Calculated properties

According to PBEsol, hcp cadmium metal (-2.25% uniaxial strain parallel to [11-20]) (remark: without LO-TO splitting) has a highest optical phonon frequency at Γ of 106 cm⁻¹.

At the r2SCAN level, TaNi [P4/nmm, no. 129] ((001) in-plane biaxial strain of +1.5%, no out-of-plane cell relaxation) (remark: without LO-TO splitting) shows a highest optical phonon frequency at Γ of 215 cm⁻¹.

Experimentally, Br (Cmce) has a highest zone-centre phonon of 301 cm⁻¹ (Raman spectroscopy). At the LDA level, Br [P21/c] (remark: without LO-TO splitting) shows a highest optical phonon frequency at Γ of 238 cm⁻¹.

According to PBEsol, Pt3GeSi2 [Cm] (remark: doubtful: it relaxed to a cell whose proportions differ from the given one's by over 8%; without LO-TO splitting) has a highest optical phonon frequency at Γ of 344 cm⁻¹.

According to r2SCAN, cubic Hf3N4 [I-43d] (+3% uniaxial strain along [110], other dimensions held) (remark: without LO-TO splitting) has a highest optical phonon frequency at Γ of 695 cm⁻¹.

According to r2SCAN, CdBeSeTe [Pmm2] (remark: without LO-TO splitting) has a highest optical phonon frequency at Γ of 458 cm⁻¹.

According to r2SCAN, lead aluminate (PbAl2O4) [P6322, no. 182] (remark: without LO-TO splitting) has a highest optical phonon frequency at Γ of 1005 cm⁻¹.

At the r2SCAN level, ScZrRuFe [F-43m] (-2.25% biaxial strain in the (001) plane) (remark: without LO-TO splitting) shows a highest optical phonon frequency at Γ of 284 cm⁻¹.

At the HSE06 level, Ca3AlO [Pm-3m] (remark: without LO-TO splitting) shows a highest optical phonon frequency at Γ of 282 cm⁻¹.

According to HSE06, Hf2MoAu [P4/mmm] (remark: without LO-TO splitting) has a highest optical phonon frequency at Γ of 206 cm⁻¹.

According to vdW-DF-C09, SnGe2Si5 [I-42m] (remark: without LO-TO splitting) has a highest optical phonon frequency at Γ of 481 cm⁻¹.

At the PET-OMat-S (machine-learned potential) level, In6PSb5 [C222, no. 21] (under 2 GPa) (remark: without LO-TO splitting) shows a highest optical phonon frequency at Γ of 287 cm⁻¹.

At the PET-MAD-S 1.6 (machine-learned potential) level, ZrTi2Pd3Zn6 [Imm2] (remark: without LO-TO splitting) shows a highest optical phonon frequency at Γ of 256 cm⁻¹.

According to HSE06, CoNiSn4 [R-3m] (remark: without LO-TO splitting) has a highest optical phonon frequency at Γ of 210 cm⁻¹.

At the r2SCAN+D3(BJ) level, Li2NaTaS4 [P-42m, no. 111] (remark: without LO-TO splitting) shows a highest optical phonon frequency at Γ of 465 cm⁻¹.

According to HSE06, Cr2Mn3Al [P4/mmm, no. 123] (under 20 GPa) (remark: without LO-TO splitting) has a highest optical phonon frequency at Γ of 470 cm⁻¹.